Calculated properties

Ca2Sr2Rb3CsAs4 (Fmm2, No. 42)
functional: DFT-HSE06
computed bandgap: 1.70 eV

Zn3Ir6Mo2Cr (Cmmm, No. 65)
functional: PBEsol+SOC
density of states N(E) averaged over approximately EF ± 0.4 eV: 0.617 states/eV per atom

Ga3PtSr (I4mm, No. 107)
functional: PET-OMAD-S (machine-learned potential)
compression modulus: 73 GPa

TiLa2SrO6 (C2/m, No. 12)
functional: DFT-PBEsol
computed bandgap: 2.95 eV

InZnRu6V4 (I4/mmm, No. 139)
functional: PET-MAD-S 1.6 (machine-learned potential)
polycrystalline shear modulus in the Voigt-Reuss-Hill approximation: 86.45 GPa
Hill-averaged Young's modulus: 226.1 GPa
highest Γ-point phonon frequency of the simulation cell: 317.9 cm-1
E_mix (ref. V2Ru3Zn and V2Ru3In, both P4/mmm): 5.409 meV/atom
νH: 0.308
longitudinal sound speed in the polycrystalline material: 5.653 km s⁻¹

HfZr5N6 (P-6m2)
functional: DFT-r2SCAN
ab-plane electron-phonon resistivity at 300 K: 41.09 μΩ-cm
ρph(300 K) along c: 9.882 μΩ-cm
λe-ph: 0.419
electron mean free path λ (300 K): 7.601 nm

FeBaO3 (Pm-3m, No. 221), -2.25% biaxial strain in the (001) plane
functional: LDA+U
average volume per atom: 11.4 Å³/atom
experimental value: unstrained FeBaO3 (R3m): volume 13.08 Å³/atom (293 K, diffraction)

ordered InAs0.625Sb0.375 (R3m, No. 160)
functional: optPBE-vdW
computed bandgap: 0.00 eV

Cr4NbTi (F-43m, No. 216)
functional: MS-B86bl
formation enthalpy: 0.01 eV atom⁻¹

AlScYAg (F-43m, No. 216)
functional: SevenNet-0 (machine-learned potential)
remark: without LO-TO splitting
maximum zone-center phonon frequency (no LO-TO splitting): 187 cm-1

ordered Sn0.5Ge0.5S2 (I-4, No. 82)
functional: DFT (LDA)
remark: doubtful: it relaxed to a cell whose proportions differ from the given one's by over 8%
formation enthalpy: -0.40 eV atom⁻¹

Ag2CuRbTeSe (Cm, No. 8)
functional: DFT-PBEsol
longitudinal sound speed in the polycrystalline material: 2.269 km s⁻¹
aggregate shear-wave velocity VS: 1.304 km s⁻¹
Debye temperature ΘD from the average sound velocity: 137.5 K

In2CdSc3La3Mg3 (Imm2, No. 44)
functional: MACE-MPA-0 (machine-learned potential)
polycrystalline shear modulus in the Voigt-Reuss-Hill approximation: 22.61 GPa
Hill-averaged Young's modulus: 58.92 GPa
highest Γ-point phonon frequency of the simulation cell: 207.3 cm-1
E_mix (ref. MgLaScIn and MgLaScCd, both F-43m): 0.722 meV/atom
νH: 0.303
longitudinal sound speed in the polycrystalline material: 3.994 km s⁻¹

TiLuSbO6 (P312, No. 149)
functional: DFT-HSE06
computed bandgap: 4.55 eV

InZr2 (I4/mmm, No. 139)
functional: r²SCAN+SOC
computed bandgap: 0.00 eV

Pb4SrBaAs4 (P2/m, No. 10)
functional: optB88-vdW
lowest optical phonon frequency at Γ (imaginary shown as negative): 39.60 cm-1